Simulation summary

| Crystal | Symmetry | Case | Theory | Remark | Result | experimental value |
|---|---|---|---|---|---|---|
| ZnN6 | P2_1/c, monoclinic | (001) biaxial strain, ε = +2% | r2SCAN+D3(BJ) | - | computed band gap Eg 3.88 eV | - |
| ScKF4 | P4/mmm | - | hybrid DFT (HSE06) | - | computed direct gap Eg,dir 7.675 eV | - |
| ScNb2Al | P4/mmm, tetragonal | - | HISS | doubtful | average Fermi velocity 3.419 10⁵ m/s | - |
| TaPt2 | Immm | at 6 GPa | HSEsol | - | lowest Γ-point phonon frequency excluding acoustic modes (imaginary reported as negative) 119.0 1/cm | - |
| Ba2SH2 | I4/mmm, tetragonal | - | DFT (r2SCAN) | - | heat of formation -1.29 eV/atom | - |
| SrZr2Pt2 | I4/mmm, tetragonal | - | DFT (r2SCAN) | - | N(E) within ~0.2 eV of EF 0.511 states/eV per atom; polarization-averaged intraband plasma energy 3.487 eV; intraband plasma frequency ωp (E ∥ ab) 3.551 eV; intraband plasma frequency ωp (E ∥ c) 3.354 eV; orientation-averaged ρλ product 19.22 10⁻¹⁶ Ω m²; in-plane ρλ product 19.34 10⁻¹⁶ Ω m² | - |
| ScInS2 | R3m, rhombohedral | - | HSE03 | - | computed direct gap Eg,dir 2.043 eV | - |
| Li2YSbSe4 | P2/m, monoclinic | - | DFT (LDA) | - | V/N 21.6 Å³ per atom | - |
| Nb2CrCN2 | Pm | - | DFT (r2SCAN) | - | V/N 10.1 Å³ per atom | - |
| MgSnO3 | Pm-3m | - | hybrid DFT (HSE06) | - | computed direct gap Eg,dir 3.667 eV | - |
| germanium dioxide | Pna2_1, orthorhombic | +1% axial strain along [100] at fixed cross-section | DFT (r2SCAN) | - | lowest Γ-point phonon frequency excluding acoustic modes (imaginary reported as negative) 88.53 1/cm; average ε∞ 2.672; zero-frequency electronic refractive index (directional average) 1.635 | unstrained GeO2 (P42/mnm): electronic permittivity = 4.4 (along c); unstrained GeO2 (amorphous): refractive index = 1.6176 (at 486 nm) |
| InGa2B2P5 | R3m, rhombohedral | - | DFT (r2SCAN) | - | lowest Γ-point phonon frequency excluding acoustic modes (imaginary reported as negative) 53.93 1/cm; κl,avg (300 K) 15.80 W m-1 K-1; phonon thermal conductivity κph in the plane normal to c at room temperature 18.39 W m-1 K-1; average κL at room temperature (isotopically pure) 16.18 W m-1 K-1 | - |
| MgHg3Te4 | P-43m, cubic | - | revTPSS | - | computed direct gap Eg,dir 0.153 eV | - |
| CaSnN2 | I-42d | - | PET-OMat-S (machine-learned potential) | doubtful: it relaxed to a cell whose proportions differ from the given one's by over 8% | elastic constant C44 60.62 GPa; Poisson's ratio (Hill) 0.317; polycrystalline longitudinal sound velocity 5.247 km/s; vt (polycrystal) 2.718 km/s; Debye temperature derived from elastic moduli 355.1 K | - |
| B2 PdAl | Pm-3m | +1.2% biaxial strain in the (001) plane | PET-MAD-S 1.6 (machine-learned potential) | - | V/N 14.3 Å³ per atom | - |
| CaMg2Sb2 | P-3m1, trigonal | +1.5% axial strain in the [11-20] direction | BLYP | - | ΔE vs. the undeformed cell 1.369 meV/atom; uniaxial tensile stress (negative in compression) 0.968 GPa | - |
| Li2TeIBr5 | Cm, monoclinic | +1% axial strain in the [100] direction | HSE06+D3 | - | V/N 30.1 Å³ per atom | - |
| manganese | R-3m, rhombohedral | (0001) biaxial strain, ε = -2% | MS-B86bl | - | V/N 10.1 Å³ per atom | unstrained Mn (I-43m): volume = 12.20 Å³/atom (diffraction) |
| MgNi2Cu3 | P6/mmm, hexagonal | - | hybrid DFT (HSE06) | - | heat of formation 0.04 eV/atom | - |
| Hg2STe | R3m, rhombohedral | - | M06-SX | - | computed band gap Eg 0.00 eV | - |
| WNbSi2 | P4mm, tetragonal | - | DFT (r2SCAN) | - | V/N 14.8 Å³ per atom | - |
| GaAlBNAs2 | Cm, monoclinic | - | HSE12 | doubtful: the cell and its end members may not have kept one structure | mixing energy relative to GaB2NAs2 and GaAl2NAs2 in the P3m1 structure 96.20 meV/atom | - |
| LaTi2PdAu | I4mm, tetragonal | - | vdW-DF-cx | - | V/N 21.0 Å³ per atom | - |
| Ir5Al4Ge | P4/mmm, tetragonal | +1% axial strain in the [110] direction | DFT (r2SCAN) | - | V/N 13.7 Å³ per atom | - |
| Y4N2Br3Cl3 | Cm, monoclinic | - | hybrid DFT (HSE06) | - | heat of formation -2.21 eV/atom | - |
| HfZr2S3Te3 | Cm, monoclinic | - | rVV10 | - | V/N 27.4 Å³ per atom | - |
| hexagonal magnesium boron nitride | - | 4 GPa | SCAN0 | - | computed band gap Eg 3.55 eV | - |
| ZrRuSb | F-43m, cubic | - | r2SCAN+SOC | - | N(E) within ~0.4 eV of EF 1.067 states/eV per atom | - |
| Y2Sc2SeS3 | Pm, monoclinic | - | hybrid DFT (HSE06) | - | V/N 20.1 Å³ per atom | - |
| Na2Hf2O5 | C2/m, monoclinic | - | PBE0 | - | computed band gap Eg 5.79 eV | - |
| InAl5As6 | C222, orthorhombic | - | r2SCAN+SOC | - | computed band gap Eg 1.73 eV | - |
| Be2SSe | I-42d, tetragonal | - | DFT (PBEsol) | - | Debye temperature derived from elastic moduli 548.5 K | - |